Simulation summary

Q: What does PBE give for Gd$_2$PdZn in #225?
A: The largest atomic moment is 7.02 μB, the magnetisation is 0.00 T, the size of the spin polarisation at Fermi level is 0.0 % and the lead of parallel spins over the best other order is -20 meV per magnetic atom.

Q: What does r²SCAN give for MnIr$_2$S$_4$ in #227?
A: The largest atomic moment is 4.12 μB, the magnetisation is 0.00 T and the lead of parallel spins over the best other order is -45 meV per magnetic atom.

Q: What does r2SCAN+rVV10 give for LiMoCl$_4$ in #13?
A: The largest atomic moment is 1.97 μB, the magnetisation is 0.00 T and the lead of parallel spins over the best other order is -21 meV per magnetic atom.

Task: estimate the r2SCAN+U+rVV10 result for LiVI3 in P6322.
Answer: largest atomic moment 2.66 μB, magnetisation 0.00 T and lead of parallel spins over the best other order -65.8 meV per magnetic atom

Task: estimate the r²SCAN result for Gd$_2$Ni$_2$Ga in #71.
Answer: largest atomic moment 7.19 μB, magnetisation 1.85 T, size of the spin polarisation at Fermi level 20 % and lead of parallel spins over the best other order 8 meV per magnetic atom

Q: What does HSE06 give for lanthanum nickel manganese oxide in #14?
A: The largest atomic moment is 2.68 μB, the magnetisation is 0.50 T and the lead of parallel spins over the best other order is 25 meV per magnetic atom.
In the lab, it shows a saturation moment per atom of 0.45 μB (cation-ordered double perovskite, powder, 5 K, magnetometry). In the lab, La2NiMnO6 (double perovskite) shows an ordered moment of 3 μB (ceramic, for Mn, neutron diffraction).

Task: estimate the r²SCAN result for LiNiCrF$_6$ in #102.
Answer: largest atomic moment 2.39 μB, magnetisation 0.12 T and lead of parallel spins over the best other order -11 meV per magnetic atom

Task: estimate the PBE+U result for Cs$_2$TlMnCl$_6$ in #166.
Answer: largest atomic moment 4.37 μB, magnetisation 0.00 T, size of the spin polarisation at Fermi level 0.0 % and lead of parallel spins over the best other order -19 meV per magnetic atom